Within PBEsol+D3(BJ), L12-ordered Au3Cu (biaxially strained by +1.5% in the (001) plane) is found to have an atomic volume of 15.5 Å3/atom. Experimentally, unstrained Au3Cu (Pm-3m) has a volume of 15.58 Å³/atom (diffraction).

Ti2V2Si3Pd (space group Pm) (+2% uniaxial deformation along [001]) was studied in DFT-r2SCAN, where its atomic volume equals 14.7 Å3/atom.

LiLa4AuO8 (space group Cmmm) was studied in vdW-DF-cx, where its atomic volume equals 13.9 Å3/atom. In experiments on LiLa4AuO8 (Cmmm), the volume is 14.80 Å³/atom (diffraction).

β-silicon nitride (space group P63/m) (-1% uniaxial deformation along [1-100]) was studied in PET-OMat-S (machine-learned potential), where its atomic volume equals 10.6 Å3/atom. When unstrained Si3N4 (P63/m) is measured, the volume is 10.39 Å³/atom (150 K, diffraction).